According to GGA-PBEsol, Rh₂CuGe (Fm-3m) has a B_0 of 232 GPa.
At the SevenNet-0 (machine-learned potential) level, Y₆CN₂O₃ (C2/m) shows a B_0 of 156 GPa.
At the GGA-PBEsol level, Cd₅HgS₄Te₂ (P3m1) shows a B_0 of 52 GPa.
At the HSE level, ordered W₁.₅Mo₁.₅Al (R32) shows a B_0 of 261 GPa.
According to PET-OMat-S (machine-learned potential), LiAu₅Al (P4/mmm) has a B_0 of 100 GPa.
According to PET-OMat-S (machine-learned potential), Sc₄Au₄SnGe₃ (P-43m) has a B_0 of 91 GPa.
At the PET-OMat-S (machine-learned potential) level, Mg8SeSTe6 (Pm) shows a B_0 of 36 GPa.
At the r²SCAN level, Cs₂AuInH₆ (Cm) shows a B_0 of 9 GPa.
At the r²SCAN level, MgCuIn (F-43m) shows a B_0 of 64 GPa.
According to GGA-PBEsol, Zn4SSe2Te (I-4) has a B_0 of 64 GPa.
According to GGA-PBEsol, half-Heusler LuNiSb (F-43m) (at a pressure of 4 GPa) has a B_0 of 125 GPa.
At the GGA-PBEsol level, YScIn₂N₄ (C2/m) shows a B_0 of 181 GPa.
According to PET-OMAD-S (machine-learned potential), roquesite (copper indium disulfide) has a B_0 of 73 GPa. In the lab, it shows a bulk modulus of 75 GPa.
At the MACE-MPA-0 (machine-learned potential) level, Mg₃Ni₂Pd₄Sb₃ (Imm2) shows a B_0 of 106 GPa.
According to Stillinger-Weber (force field), Cd₂Zn₃Se₃Te₂ (R3m) has a B_0 of 60 GPa.
At the rSCAN level, CsLiSe (P4/nmm) shows a B_0 of 20 GPa.
According to GGA-PBEsol, Ti2Ni3Pd3 (C222) (remark: doubtful: it relaxed to a cell whose proportions differ from the given one's by over 8%) has a B_0 of 206 GPa.
At the PET-MAD-S 1.6 (machine-learned potential) level, ZnCd₂Al₂Te₆ (P1) shows a B_0 of 31 GPa.
At the GGA-PBEsol level, CdAlSbS (R3m) shows a B_0 of 55 GPa.
According to HSE06+D3(BJ), BaSeSO6 (R3) has a B_0 of 9 GPa.
According to SevenNet-0 (machine-learned potential), MgYScAl (F-43m) has a B_0 of 62 GPa.
At the rVV10 level, SnWS3Se (P3m1) shows a B_0 of 43 GPa.
According to GGA-PBEsol, YHfSb (P4/nmm) has a B_0 of 93 GPa.
At the GGA-PBEsol level, TiZrSb (I4mm) shows a B_0 of 120 GPa.